Simulation summary

[DFT-PBEsol] SrGeV2O8 (P-3): E_form = -2.43 eV/atom
[LAK] ZrScP₄ (P6/mmm) (remark: doubtful: it includes the strain energy of another functional's geometry): E_form = -0.31 eV/atom
[PET-OMat-S (machine-learned potential)] FeCo₂Ni (I4̄m2): E_form = -0.02 eV/atom
[r2SCAN+D3(BJ)] BaSrNH (P6₃mc): E_form = -0.57 eV/atom
[RPA@PBEsol] TiFe2Al (P4/mmm) (remark: doubtful: it includes the strain energy of another functional's geometry): E_form = -0.33 eV/atom
[DFT-r2SCAN] Sc2GeS (P3m1): E_form = -1.43 eV/atom
[DFT (LDA)] Ca₃MgO (Pm3̄m): E_form = -1.33 eV/atom
[SevenNet-l3i5 (machine-learned potential)] Ba2TbSbO6 (Fm-3m): E_form = -2.68 eV/atom
[PET-OMat-S (machine-learned potential)] RuIrCu₂Al₂ (Fmm2): E_form = -0.06 eV/atom
[PET-OMat-S (machine-learned potential)] Zr₃Ga₄ (Immm): E_form = -0.56 eV/atom
[vdW-DF3-opt1] Zr₂Al₃ (Cmcm) (remark: doubtful: it includes the strain energy of another functional's geometry): E_form = -0.48 eV/atom [experiment: Zr2Al3 (orthorhombic Zr2Al3 type (oF40), Fdd2): formation enthalpy -298 kJ/mol (298 K, solution calorimetry in liquid Al)]
[DFT-HSE06] Ba₂Al₂O₅ (Immm): E_form = -2.78 eV/atom
[PET-OMat-S (machine-learned potential)] MoZrNbN₂ (R3m): E_form = -0.98 eV/atom
[vdW-DF-cx] MoAu₈ (I4/mmm) (remark: doubtful: it includes the strain energy of another functional's geometry): E_form = 0.18 eV/atom
[MACE-MPA-0 (machine-learned potential)] Au₂CuIn (P4/mmm): E_form = -0.08 eV/atom
[DFT-PBEsol] Mg₃ZnS₂Se₂ (P3m1): E_form = -1.14 eV/atom
[DFT-r2SCAN] Ba₂Zn₂Pb (C2/c): E_form = -0.38 eV/atom
[AM05] BaSnCuSe₃ (P2₁/m) (remark: doubtful: it includes the strain energy of another functional's geometry): E_form = -0.91 eV/atom
[DFT-r2SCAN] Pb2Mg3S4Se (R3m): E_form = -1.12 eV/atom
[PET-MAD-S 1.6 (machine-learned potential)] K₆Na₆BiSb₃ (Cm): E_form = -0.57 eV/atom
[MACE-MPA-0 (machine-learned potential)] V2ZrS4Te2 (P-3m1) (remark: doubtful: it includes the strain energy of another functional's geometry): E_form = -0.89 eV/atom
[DFT-HSE06] SbBS (R-3m) (remark: doubtful: it includes the strain energy of another functional's geometry): E_form = 0.50 eV/atom
[DFT-r2SCAN] WNi4Ag3 (I4/mmm): E_form = 0.31 eV/atom
[DFT (LDA)] Y₂PdMn₃Ga₄ (P4̄m2) (remark: doubtful: it includes the strain energy of another functional's geometry): E_form = -0.18 eV/atom